DFT results

r²SCAN gives Zr<sub>2</sub>Zn<sub>3</sub>Ga (Pmm2) a formation energy of -0.5 eV/atom.
r²SCAN predicts that In<sub>7</sub>As<sub>6</sub>Sb (R3m) has a formation energy of -0.4 eV/atom.
HSEsol gives LaAs<sub>2</sub> (P2<sub>1</sub>/m) a volume of 24 Å³/atom. As measured, LaAs2 (Cc) has a volume of 24.90 Å³/atom (295 K, diffraction).
HISS gives wurtzite CdTe (P6<sub>3</sub>mc) a calculated smallest direct gap of 1.949 eV. In the lab, CdTe (P63mc) shows a band gap of 1.47 eV (film, UV-Vis absorption).
PET-OMat-S (machine-learned potential) predicts that NbRuIrCo (Pmmm) (at 1.5 GPa) has a lowest optical phonon at the zone centre (negative if imaginary) of 135.1 cm⁻¹.
GFN1-xTB (tight binding) predicts that 3R-MoS2 (R3m) (remark: doubtful: it relaxed to a cell whose proportions differ from the given one's by over 8%) has a volume of 18 Å³/atom. As measured, MoS2 (R3m) has a volume of 17.61 Å³/atom (diffraction).
LDA predicts that ordered Mg<sub>2</sub>Si<sub>0.5</sub>Ge<sub>0.5</sub>O<sub>4</sub> (P3m1) (remark: doubtful: it includes the strain energy of another functional's geometry) has a formation energy of -2.9 eV/atom.
rVV10 predicts that Hf2Cl4IBr3 (P1) (remark: doubtful) has a mean electron effective mass of 1.51 m_e.
GGA-PBEsol gives Ti<sub>4</sub>ZnC<sub>2</sub>S (P-6m2) (remark: without LO-TO splitting) a highest zone-center phonon frequency of 641 cm-1.
r²SCAN predicts that SrIrNiP2 (I-4m2) (on the lattice of CaIrNiP2) has a resistivity times mean free path, ρλ (along c) of 12.90 10⁻¹⁶ Ω m².
GGA-PBEsol predicts that LiGaTe2 (I4/mcm) has a density of states within about 0.2 eV of the Fermi level of 0.086 states/eV per atom.
HSE gives Ti2PtPdGa2 (P-6m2) (at 12 GPa) a density of states within about 0.2 eV of the Fermi level of 0.385 states/eV per atom.
r2SCAN+rVV10 gives SnSb<sub>2</sub>Te<sub>4</sub> (R-3m) (-1.2% biaxial strain in the (0001) plane) an energy relative to the unstrained cell of 2.211 meV/atom and a mean in-plane stress, positive in tension of -0.922 GPa.
GGA-PBEsol gives PdAs2 (C2/c) a volume of 19 Å³/atom. Measurements on PdAs2 (Pa-3) find a volume of 17.87 Å³/atom (diffraction).
rSCAN gives GeAs2 (Pa-3) (on the lattice of SiAs2) a density of states within about 0.4 eV of the Fermi level of 0.246 states/eV per atom.
HSE predicts that Ba2LaRuO6 (R-3, rhombohedral) (+1% [11-20] uniaxial strain) (remark: not the ground state) has a largest spin moment on one atom of 1.886 μB, an energy relative to the unstrained cell of 0.436 meV/atom and a uniaxial stress, positive in tension of 1.097 GPa. Experiment gives unstrained Ba2LaRuO6 (P-1) an ordered moment of 1.96 μB (powder, for Ru, neutron diffraction).